DFT-PBEsol run on Sc2AlInO6 (P21/c) finished: theoretical lowest direct bandgap = 4.295 eV
M06-SX run on Mg2 S1 Se2 Zn1 (P3m1), at the lattice parameters of Cd2ZnSSe2 finished: theoretical lowest direct bandgap = 2.855 eV
DFT-r2SCAN run on C1 Cs1 N1 (Pmmn) finished: theoretical lowest direct bandgap = 5.683 eV
r²SCAN0 run on MgLi2SiTe4 (I-42m), -2% uniaxial strain along [100] finished: theoretical lowest direct bandgap = 3.091 eV
DFT-HSE06 run on O7 Sc2 Ti2 (C2/m) finished: theoretical lowest direct bandgap = 5.571 eV
DFT-HSE06 run on Ga1 Rb1 Te2 (I4/mcm) finished: theoretical lowest direct bandgap = 1.957 eV
r²SCAN0 run on Al1 Ga1 Se3 (R32) finished: theoretical lowest direct bandgap = 1.953 eV
DFT-HSE06 run on ScAlN2 (P4/mmm), at 6 GPa finished: theoretical lowest direct bandgap = 1.766 eV
DFT-r2SCAN run on defect stannite ZnIn2Se4 finished: theoretical lowest direct bandgap = 1.350 eV [measured: ZnIn2Se4 (I-42m): band gap 1.82 eV (film, 293 K, optical absorption)]
MN15 run on Ag2 Al2 Se3 Te1 (C2), under biaxial strain of -3% in the (001) plane, other dimensions fixed finished: theoretical lowest direct bandgap = 3.730 eV
TASK run on CaMgS2 (P4/mmm), +3.6% biaxial strain in the (001) plane finished: theoretical lowest direct bandgap = 4.288 eV
r²SCAN+D4 run on Cd2Mg2S3Se (Pmm2) finished: theoretical lowest direct bandgap = 2.340 eV